Simulation summary

Task: estimate the r²SCAN+rVV10 result for CsCeCdTe<sub>3</sub> (#63).
Answer: E<sub>f</sub> -1.32 eV per atom

Q: What does optB88-vdW give for WSeS (P-3m1)?
A: The E<sub>f</sub> is -0.71 eV per atom.

Q: What does r2SCAN meta-GGA give for RuCu<sub>2</sub>Zn<sub>5</sub> (#139)?
A: The E<sub>f</sub> is -0.10 eV per atom.

Task: estimate the r²SCAN+rVV10 result for Bi<sub>2</sub>GeTe<sub>4</sub> (#160).
Answer: E<sub>f</sub> -0.18 eV per atom
Experiment gives Bi2GeTe4 (R-3m) a formation enthalpy of -149.8 kJ/mol (powder, 298 K, EMF of concentration cells).